Crystal  Space group  Theory  Remark  Bulk modulus K [GPa]  experimental value
Tl2O6BrCl  R3m  DFT-PBEsol  -  19  -
PbIrNb  F-43m  DFT (r2SCAN)  -  172  -
Bi<sub>2</sub>SrBaLi<sub>2</sub>  C2/m  PET-OMat-S (machine-learned potential)  -  26  -
Rb2TlFeO4  I-4  DFT (r2SCAN)  not the ground state  49  -
ZnZr<sub>4</sub>Hf  P4/mmm  DFT-PBEsol  -  102  -
beta-copper(II) pyrovanadate  -  DFT-PBEsol  not the ground state  68  bulk modulus 53.9 GPa (single crystal, single-crystal X-ray diffraction in helium)
NbZnF<sub>6</sub>  P312  SevenNet-0 (machine-learned potential)  -  33  -
BiPd<sub>8</sub>Pt<sub>2</sub>  C2/m  PET-OMAD-S (machine-learned potential)  -  184  -
Ta3Ga2N  P4132  PET-MAD-S 1.6 (machine-learned potential)  -  191  -
NiY<sub>2</sub>Ge<sub>2</sub>  C2/m  PET-OMat-S (machine-learned potential)  -  90  -
AgAuBaGe<sub>2</sub>  I-4m2  DFT-PBEsol  -  72  -
RhNaSe<sub>2</sub>  R3m  PET-OMat-S (machine-learned potential)  -  58  -